Simulation summary

Within PET-OMAD-S (machine-learned potential), BiTeS in C2/m (remark: without LO-TO splitting) is found to have a top optical phonon of 202 cm⁻¹.

Within PET-OMat-S (machine-learned potential), Pt5GaAs in P4/mmm (remark: without LO-TO splitting) is found to have a top optical phonon of 233 cm⁻¹.

PdS in P63/mmc (-1% biaxial strain in the (0001) plane) was studied in LDA (remark: without LO-TO splitting), where its top optical phonon equals 246 cm⁻¹. Measurements on unstrained PdS (tetragonal PdS, P42/m) find a highest zone-centre phonon of 400.1 cm⁻¹ (ceramic, 10 K, Raman scattering).

Nb₆FeBi₂ in P6̄2m was studied in MACE-MPA-0 (machine-learned potential) (remark: without LO-TO splitting), where its top optical phonon equals 195 cm⁻¹.

Cd₃Be₂Se₄Te in R3m was studied in PET-OMAD-S+D3(BJ) (machine-learned potential) (remark: without LO-TO splitting), where its top optical phonon equals 532 cm⁻¹.

Cs₂PbHfSe₄ in P2/m was studied in PET-OMat-S (machine-learned potential) (remark: without LO-TO splitting), where its top optical phonon equals 174 cm⁻¹.

Within GFN1-xTB (tight binding), AlB₆N₇ in R3 (remark: without LO-TO splitting) is found to have a top optical phonon of 1293 cm⁻¹.

Mo5Ni2 in C2/m was studied in PET-OMat-S (machine-learned potential) (remark: without LO-TO splitting), where its top optical phonon equals 243 cm⁻¹.

Within SevenNet-l3i5 (machine-learned potential), Pd₃Al₇ in Im3̄m (remark: without LO-TO splitting) is found to have a top optical phonon of 385 cm⁻¹.

Mn₂GeIn in P4/mmm was studied in LDA (remark: without LO-TO splitting), where its top optical phonon equals 247 cm⁻¹.

K₃Na₆SbAs₂O₁₂ in I222 was studied in SevenNet-0 (machine-learned potential) (remark: without LO-TO splitting), where its top optical phonon equals 775 cm⁻¹.

Zr₃Pd₄As₄ in I4̄2m was studied in PET-MAD-S 1.6 (machine-learned potential) (remark: without LO-TO splitting), where its top optical phonon equals 230 cm⁻¹.

WRu4 in I4/m was studied in PBEsol (remark: without LO-TO splitting), where its top optical phonon equals 211 cm⁻¹.

Within MACE-MPA-0+D3(BJ) (machine-learned potential), Al5Sb3As2 in C2 (remark: without LO-TO splitting) is found to have a top optical phonon of 327 cm⁻¹.

Within PBEsol, IrAgNi₂Al₄ in R3̄m (remark: without LO-TO splitting) is found to have a top optical phonon of 326 cm⁻¹.

La4NbAs2Te in P2/m was studied in HSE06 (remark: without LO-TO splitting), where its top optical phonon equals 179 cm⁻¹.

Fe5Pt4Co in P4/mmm was studied in EAM (force field) (remark: without LO-TO splitting), where its top optical phonon equals 294 cm⁻¹.

TiTaMo₄ in Cmmm was studied in EAM (force field) (remark: without LO-TO splitting), where its top optical phonon equals 283 cm⁻¹.

Within PBEsol, ringwoodite (dimagnesium silicate) (remark: without LO-TO splitting) is found to have a top optical phonon of 810 cm⁻¹. When it is measured, the highest zone-centre phonon is 837 cm⁻¹ (spinel, powder, micro-Raman).

C₁₄H₁₂N₂S₄ in P1̄ was studied in r2SCAN+D3(BJ) (remark: without LO-TO splitting), where its top optical phonon equals 3228 cm⁻¹.

Be₃PbS₄ in P4̄3m was studied in HSE06 (remark: without LO-TO splitting), where its top optical phonon equals 496 cm⁻¹.

Within MACE-MPA-0 (machine-learned potential), Ta₂Ni₂Zn₃ in C2/m (remark: without LO-TO splitting) is found to have a top optical phonon of 277 cm⁻¹.

Within PET-MAD-S 1.6+D3(BJ) (machine-learned potential), CBrN in I4mm (remark: without LO-TO splitting) is found to have a top optical phonon of 2187 cm⁻¹. Measurements on CBrN (Pmmn) find a highest zone-centre phonon of 2190 cm⁻¹ (polycrystal, 78 K, Raman).

Within HSE06, Pd₃Cu₃Ga₂ in Pmmm (remark: without LO-TO splitting) is found to have a top optical phonon of 227 cm⁻¹.